| Compound | Symmetry | System | experiment | Functional | Remark | Result |
|---|---|---|---|---|---|---|
| Al2Ga3BN6 | P3m1 | - | - | PET-OMat-S (machine-learned potential) | - | single-crystal elastic constant C44 110.4 GPa; highest zone-center phonon frequency of the computed cell 816.4 1/cm; AlB2N3–AlGa2N3 mixing energy (P3m1 endmembers as reference) 53.42 meV/atom; isotropic Poisson ratio (VRH) 0.231; Vickers hardness (empirical model) 19.32 GPa; aggregate compressional wave velocity VP 8.711 km s⁻¹ |
| TiGeSi | Fdd2 | Zr on the Ti site, with 25% zirconium | - | r²SCAN+D3(BJ) | - | DOS within ~0.4 eV of EF 0.322 states/eV per atom |
| lanthanum iron silicide (LaFeSi) | P4/nmm | (100) face, 12.1 Å thick | LaFeSi (P4/nmm): work function 3.2 eV (powder) | PBE | doubtful | work function 2.78 eV |
| potassium tin arsenide (K2SnAs2) | C2/c | Bi on the Sn site, 1/6 substitution | - | r²SCAN+D3(BJ) | - | total magnetic moment per cell 1 μB; largest single-site spin moment (m_max) 0.105 μB |